Simulation summary

Formula & Space group & Functional & Mean atomic volume [A^3/atom] & measured \\
\hline
BaAg$_3$Al$_2$ & Cmcm & DFT-r2SCAN & 22.4 & - \\
ScPd$_2$ & I4/mmm & DFT-r2SCAN & 16.7 & - \\
Heusler Ru$_2$TiGa & Fm$\bar{3}$m & DFT-r2SCAN & 13.9 & - \\
B33 HfPt & Cmcm & DFT-r2SCAN & 18.7 & HfPt (Pm-3m): volume 16.85 Å³/atom (diffraction) \\
Lu$_4$Sc$_2$Hf$_4$C$_8$Bi & P2/m & DFT-r2SCAN & 16.2 & - \\
Sc$_5$As$_4$Te & Immm & DFT-r2SCAN & 21.5 & - \\
BaHfP$_2$ & R$\bar{3}$m & DFT-r2SCAN & 24.5 & - \\
CsCo$_{24}$Ge$_{26}$ & P$\bar{6}$2m & DFT-r2SCAN & 14.9 & - \\
CsRbSc$_2$O$_4$ & P4mm & r2SCAN+rVV10 & 18.1 & - \\
Zr$_8$CN$_2$ & C2/m & DFT-r2SCAN & 18.0 & - \\
LiAlGe$_2$N$_4$ & I$\bar{4}$2m & DFT-r2SCAN & 10.6 & - \\
RhSbP & P2$_1$/c & r2SCAN+rVV10 & 18.4 & - \\